Task: estimate the r2SCAN+U result for Cs₄Mo₄(TeO₄)(SO₄)₇ [#143].
Answer: formation energy per atom -1.8 eV per atom

Task: estimate the r2SCAN+rVV10 result for Ge₁₂Si₁₁ [#223].
Answer: density ρ 3.53 g cm⁻³, energy above the lowest-energy combination of other phases 94 meV per atom and atomization energy per atom 4.33 eV per atom

Task: estimate the DFT (r2SCAN) result for Ti₂ReBe [#123].
Answer: density ρ 8.57 g cm⁻³, energy above the lowest-energy combination of other phases 26 meV per atom, atomization energy per atom 5.51 eV per atom and N(EF) 0.62 per eV per atom

Q: What does r2SCAN+rVV10 give for Cs₂ZnTiSe₄ [#70]?
A: The shear modulus G is 6 GPa and the Young's modulus is 16 GPa.

Q: What does DFT (r2SCAN) give for YZr5N8 [Pmn21]?
A: The density ρ is 6.05 g cm⁻³, the energy above the lowest-energy combination of other phases is 137 meV per atom, the atomization energy per atom is 6.74 eV per atom and the N(EF) is 0.37 per eV per atom.

Task: estimate the r2SCAN+rVV10 result for CuNi3Te8 [P-3m1].
Answer: density ρ 7.68 g cm⁻³, energy above the lowest-energy combination of other phases 14 meV per atom, atomization energy per atom 3.42 eV per atom and N(EF) 0.46 per eV per atom

Task: estimate the r2SCAN+rVV10 result for the (0001) surface plane of CsScPt₃ [#164].
Answer: γ_surf 0.1 J m⁻²

Q: What does DFT (r2SCAN) give for TaCo2Zn [Fm-3m]?
A: The bulk modulus is 194 GPa.

Task: estimate the DFT (PBEsol) result for TaRh₆In₅ [#65].
Answer: bulk modulus 182 GPa

Q: What does r2SCANh give for LiCa₃ErO₅ [#5]?
A: The average volume per atom is 13 A^3/atom.

Task: estimate the DFT (r2SCAN) result for CsCl-type PdBe.
Answer: formation energy per atom -0.6 eV per atom

Task: estimate the DFT (PBEsol) result for Pt₂Ta₄N₃ [#194] (rich: N).
Answer: surface energy of the easiest face's energetically favored termination at the upper limit of the N chemical potential 1.60 J m⁻² and work function Φ for the most stable facet and termination at the N-rich limit 4.58 eV

Q: What does r2SCAN+U give for Bi₂Mg₈O₁₁ [#4]?
A: The average volume per atom is 11 A^3/atom.

Q: What does DFT (r2SCAN) give for Li3LaAs2 [R-3m]?
A: The bulk modulus is 52 GPa.

Task: estimate the r2SCAN+rVV10 result for the (331) surface plane of PrIrTe [#216].
Answer: γ_surf 1.1 J m⁻²

Task: estimate the DFT (r2SCAN) result for Zr32N43 [P-1].
Answer: density ρ 5.71 g cm⁻³, energy above the lowest-energy combination of other phases 43 meV per atom and atomization energy per atom 6.93 eV per atom

Q: What does DFT (r2SCAN) give for MnCo3NiAl5 [R3m]?
A: The average volume per atom is 12 A^3/atom.

Q: What does r2SCAN+rVV10 give for Sc₂S₃ (scandium(III) sulfide) [#8]?
A: The net spin moment is 0.0 Bohr magnetons per atom.

Q: What does hybrid DFT (HSE06) give for Y₂Bi₁₂GeRuO₂₄ [#148]?
A: The theoretical E_gap is 2.2 eV.

Q: What does hybrid DFT (HSE06) give for Bi₈In₃RuTa₄O₂₇F [#1]?
A: The theoretical minimum vertical gap between the valence and conduction bands is 1.57 eV and the density ρ is 8.68 g cm⁻³.

Q: What does DFT (r2SCAN) give for the (121) surface plane of YScS₃ [#62]?
A: The γ_surf is 0.7 J m⁻².

Q: What does hybrid DFT (HSE06) give for Li₆TeS₂ [#162]?
A: The formation energy per atom is -1.2 eV per atom.

Q: What does r2SCAN+rVV10 give for InNbMoO₇ [#11]?
A: The formation energy per atom is -2.3 eV per atom.

Q: What does DFT (r2SCAN) give for NaHf5Ti2Si7Te7 [C2/c]?
A: The area-weighted mean surface energy from the Wulff construction is 0.29 J m⁻², the Wulff area ratio A_{hkl}/A_total for the dominant form is 79 %, the flatness of the crystal's equilibrium form is 7.27, the equilibrium crystal shape (ECS) elongation is 1.06, the ECS sphericity is 0.52 and the formation energy of a 5 nm nanoparticle is -0.666 eV per atom.

Q: What does hybrid DFT (HSE06) give for SrZnO₂ (strontium zinc oxide) [#122]?
A: The theoretical minimum vertical gap between the valence and conduction bands is 3.59 eV, the density ρ is 5.30 g cm⁻³ and the energy above the lowest-energy combination of other phases is 88 meV per atom.
Experimentally, SrZnO2 (Pnma) has a band gap of 3.95 eV (nanostructure, optical absorption edge).

Task: estimate the DFT (r2SCAN) result for the (0001) surface plane of Na₈Bi₇SbO₂₄ [#146].
Answer: γ_surf 0.3 J m⁻²

Q: What does DFT (r2SCAN) give for Zr2N2Po [C2/c]?
A: The formation energy per atom is -1.5 eV per atom.

Task: estimate the r2SCAN+U result for Y₇AlW₈O₃₂ [#1].
Answer: bulk modulus 152 GPa

Task: estimate the DFT (r2SCAN) result for Mn₂O₃ (manganese(III) oxide) [#148].
Answer: density ρ 5.18 g cm⁻³, energy above the lowest-energy combination of other phases 24 meV per atom and atomization energy per atom 5.05 eV per atom
Experiment gives Mn2O3 (bixbyite, Tl2O3 type, Ia-3) a density of 5.032 g/cm³ (298 K, X-ray density). Experiment gives Mn2O3 (phase not stated) a cohesive energy of 2267.9 kJ/mol (298 K).

Task: estimate the a fit to the RPA's screening (on r2SCAN's bands) result for LiInSe2 [Pna21].
Answer: screening parameter μ 1.15 Å⁻¹

Task: estimate the HSE06+D3 result for SrI₂ (strontium iodide) [#164].
Answer: theoretical E_gap 4.5 eV

Q: What does optB86b-vdW give for ordered Ga₀.₅Al₀.₅Te [#187]?
A: The theoretical E_gap is 0.4 eV.